| crystal | space group | system | functional | remark | result | lab value |
|---|---|---|---|---|---|---|
| Sn3SeTe2 | #164 | - | DFT (LDA) | - | bulk modulus 54 GPa | - |
| NiAs-type BaO | P63/mmc | - | DFT-PBEsol | without LO-TO splitting | highest-frequency Γ mode without LO–TO splitting 427 cm^-1 | BaO (Fm-3m): highest zone-centre phonon 146 cm⁻¹ (infrared TO mode) |
| In3BiSeTe5 | #8 | - | PBE+D3(BJ) | - | volume 30.0 Å3/atom | - |
| Ti2LuLaO6 | #121 | - | DFT-PBEsol | - | formation enthalpy -3.21 eV per atom | - |
| CoCa2Si2O7 | #113 | no spin | DFT-PBE | - | volume 13.2 Å3/atom | CoCa2Si2O7 (P-421m): volume 12.89 Å³/atom (297 K, diffraction) |
| NbTaN2 | #189 | +4.5% shear strain between [1-100] and [0001] | DFT-PBE | - | mean density of states in a window of roughly ±0.4 eV centred on E_F 0.092 states/eV per atom; elastic strain energy 15.56 meV/atom; shearing stress 10.07 GPa | - |
| AlN | P63/mmc | started as NiAs type | GW (G0W0 from PBE) | - | computed lowest direct bandgap 6.768 eV | AlN (F-43m): smallest direct gap 5.93 eV (film, spectroscopic ellipsometry) |
| ZnHgSTe | #25 | - | Stillinger-Weber (force field) | - | lowest q = 0 optical phonon frequency ν_opt (minus sign if imaginary) 83.53 cm^-1 | - |
| Nb2LaAgO7 | #119 | - | PET-MAD-S 1.6 (machine-learned potential) | - | volume 14.6 Å3/atom | Nb2LaAgO7 (I41/acd): volume 14.63 Å³/atom (diffraction) |
| ZnGaInO4 | #160 | -2% biaxial strain in the (0001) plane | DFT-PBEsol | - | volume 11.4 Å3/atom | - |
| Sn2CuAu | #164 | - | revPBE+D3(BJ) | - | mean density of states in a window of roughly ±0.2 eV centred on E_F 0.319 states/eV per atom; mean carrier speed at the Fermi energy 11.39 10⁵ m/s | - |
| TiCoRbF7 | #63 | - | DFT-r2SCAN | - | total magnetic moment per atom 0.30 Bohr magnetons per atom | - |
| Mo2TaSc | #10 | - | PET-OMAD-S (machine-learned potential) | - | volume 16.8 Å3/atom | - |
| h-ScN | - | - | DFT-PBE | doubtful | static dielectric constant ε_0 33.4 | ScN (Fm-3m): static permittivity 29.5 (film, spectroscopic ellipsometry) |
| Sc2F3Cl3 | P-6m2 | - | PET-MAD-S 1.6 (machine-learned potential) | - | volume 15.9 Å3/atom | - |
| V2Ti4HfN7 | #160 | -0.75% biaxial strain in the (0001) plane | PET-OMat-S (machine-learned potential) | - | volume 9.6 Å3/atom | - |